Compound; Space group; experimental value; Functional; Remark; Result
KBrF; I4/mmm; -; r2SCAN+rVV10; -; "principal EFG component V_zz at the K site 0.67 ×10²¹ V/m²; EFG asymmetry parameter η at the K site 0.00; size of the K NMR quadrupolar coupling C_Q 0.982 MHz; highest K NQR frequency 0.491 MHz; principal EFG component V_zz at the Br site 97.8 ×10²¹ V/m²; EFG asymmetry parameter η at the Br site 0.00"
LaAg2Zn10; Fmmm; -; DFT (r2SCAN); -; "La 5d PDOS at E_F (states/eV/La atom) 1.14; La 4f PDOS at E_F (states/eV/La atom) 0.085; Ag 4d PDOS at E_F (states/eV/Ag atom) 0.059; Zn 3d PDOS at E_F (states/eV/Zn atom) 0.007"
Fe2CrSe4; Cm; -; DFT (r2SCAN); -; "d_NN(Fe–Se) 2.46 angstrom; d_NN(Cr–Se) 2.50 angstrom"
TcK2Br6; Fm-3m; -; r2SCAN+rVV10; -; "n(K 3p) per atom summed over filled states 6.0; centroid of the occupied K 3p PDOS (E_VBM = 0) -12.47 eV; n(Tc 4d) per atom summed over filled states 5.3; centroid of the occupied Tc 4d PDOS (E_VBM = 0) -2.70 eV; n(Br 4p) per atom summed over filled states 5.4; centroid of the occupied Br 4p PDOS (E_VBM = 0) -1.74 eV"
Pa2ScRb3Te6; C2/m; -; r2SCAN+rVV10; -; DOS at the Fermi level 0.57 per eV per atom
Co2MnHf; Fm-3m; -; DFT (r2SCAN); -; "lightness (L*) 76; CIELAB a* (+ red, − green) 2; yellowness (b*) -3; CIELAB chroma C* 4"
MnZn2SiO6; P21; -; r2SCAN+U shifted to the HSE06 gap; -; "calculated excess of the optical onset over the energy gap 0.02 eV; energy at which direct absorption first reaches 10 per micrometre 3.53 eV; coefficient of direct absorption for 589 nm light 0.00 per μm; ideal solar conversion efficiency of a 0.5 micron thick PV cell without phonon-assisted absorption 9.0 %"
Ga2Mg3Ba; Immm; -; DFT (r2SCAN); metallic, and in good metals electrons carry most of the heat; "bulk-to-shear modulus ratio 1.74; longitudinal sound velocity 4.20 km s⁻¹; speed of sound (transverse waves) 2.39 km s⁻¹; mean sound velocity v_m 2.66 km s⁻¹; Debye temperature T_D 272 K; minimum lattice thermal conductivity 0.59 W/mK"
La2Rh4ZnGa3; P-4m2; -; DFT (r2SCAN); -; ρλ along the worst axis 31.7 ×10⁻¹⁶ Ω m²
potassium chromium trifluoride; I4/mcm; KCrF3 (C2/m): ordered moment = 3.34 μB (for Cr, at 10 K, by neutron diffraction, on a polycrystal); hybrid DFT (HSE06); -; max. abs. magnetic moment per Cr atom (within atomic spheres) 3.11 μB
Ti4Sc2Ge3C3; C2/c; -; DFT (r2SCAN); -; "centroid of the occupied Ge 4p PDOS (E_F = 0) -2.95 eV; n(C 2p) per atom summed over filled states 3.4; centroid of the occupied C 2p PDOS (E_F = 0) -3.18 eV"
MnGeO4; I41md; -; r2SCAN+U; -; "largest spin magnetic moment in an atom-centered sphere 2.58 μB; energy change from the most favourable altermagnetic order to the most favourable competing order -2.6 meV per magnetic atom"
Ag5GeO4; P21/c; -; DFT (r2SCAN); -; "n(O 2p) per atom summed over filled states 5.1; centroid of the occupied O 2p PDOS (E_VBM = 0) -3.33 eV"
GaNaOSe; Pmc21; -; DFT (r2SCAN); -; "∂E_g/∂p 58.1 meV/GPa; calculated dE_g/d ln V -2.15 eV; calculated direct-gap volume deformation potential a_V -2.69 eV; bulk modulus (K) 37.0 GPa"
InYSe3; P3m1; -; r2SCAN+rVV10; -; "shear modulus 16.7 GPa; elastic modulus 43.4 GPa; Poisson's ratio 0.30; ρ 5.09 g cm⁻³; bulk modulus (K) 33.6 GPa; elastic anisotropy (universal index) 1.3"
LiAc2NbO6; P21/c; -; DFT (r2SCAN); -; "average Li Bader charge 0.91 e; average Ac Bader charge 2.29 e; average Nb Bader charge 2.79 e; average O Bader charge -1.38 e"
CaPd5B2; Immm; -; DFT (r2SCAN); -; "size of the B NMR quadrupolar coupling C_Q 0.983 MHz; highest B NQR frequency 0.492 MHz"
GaTi2Si; Amm2; -; DFT (r2SCAN); -; "n(Si 3p) per atom summed over filled states 3.0; centroid of the occupied Si 3p PDOS (E_F = 0) -3.39 eV"
Se2O3F2; P-1; -; r2SCAN+rVV10 shifted to the HSE06 gap; -; "long-wavelength index of refraction 1.85; ion-clamped dielectric constant 3.43; 589 nm refractive index 1.89; optical anisotropy Δn in the long-wavelength limit 0.129; birefringence Δn at 589 nm 0.140; Abbe's number 30"
PuNaRbS3; P21/m; -; r2SCAN+rVV10; -; "size of the Na NMR quadrupolar coupling C_Q 2.05 MHz; highest Na NQR frequency 1.04 MHz"
Sc3AgAl3Sn2; P-62m; -; DFT (r2SCAN); -; "imaginary dielectric function ε_2 (interband only) at 3 eV 16; imaginary dielectric function ε_2 (interband only) at 5 eV 9.1"
Zn7Au2Pd; P3m1; -; DFT (r2SCAN); -; "unscreened free-carrier plasma energy ħω_p 7.30 eV; smallest principal Drude plasma energy ħω_p 6.40 eV; lowest plasmon frequency 10.42 eV; −Re(ε)/Im(ε) at a wavelength of 633 nm 2.1; fraction of incident sunlight absorbed by an opaque specimen 18 %; VLT (10 nm film) 33 %"
RbUGeO5; C2/c; -; r2SCAN+U; -; "average Rb Bader charge 0.86 e; average U Bader charge 2.92 e; average Ge Bader charge 2.46 e; average O Bader charge -1.25 e"
UAg2K2Te4; C2/m; -; r2SCAN+rVV10; -; magnetic moment 0.00 μ_B/atom
RbBBr3; Pnnm; -; r2SCAN+rVV10; -; valence-band separation E_v1 − E_v2 0.00 eV
CuRu2La4; Cm; -; DFT (r2SCAN); -; "d_NN(La–Ru) 2.72 angstrom; d_NN(Ru–Cu) 2.83 angstrom; d_NN(La–Cu) 2.98 angstrom"
Ca3Sr11; Immm; -; DFT (r2SCAN); -; number of electrons outside the atoms per formula unit 0.32
ScMg2Pt; Cmcm; -; DFT (r2SCAN); -; "ε_1 at 633 nm -7.6; ε_2 at 633 nm 16"
RhRbH4; P-1; -; DFT (r2SCAN); -; "E_hull 27 meV atom⁻¹; atomization energy per atom 2.84 eV/atom; ρ 3.85 g cm⁻³"
PtRhMg2; P4/mmm; -; DFT (r2SCAN); -; "imaginary dielectric function ε_2 (interband only) at 3 eV 8.0; imaginary dielectric function ε_2 (interband only) at 5 eV 5.3"
PdCeSb; P63/mmc; PdCeSb (phase not stated): ordered moment = 0.9 μB (for Ce, low temperature); DFT (r2SCAN); -; "largest spin magnetic moment in an atom-centered sphere 1.05 μB; energy change from the most favourable altermagnetic order to the most favourable competing order -2.6 meV per magnetic atom"
ScTiFe4; F-43m; -; DFT (r2SCAN); -; "average Sc Bader charge 1.46 e; average Ti Bader charge 1.17 e; average Fe Bader charge -0.66 e"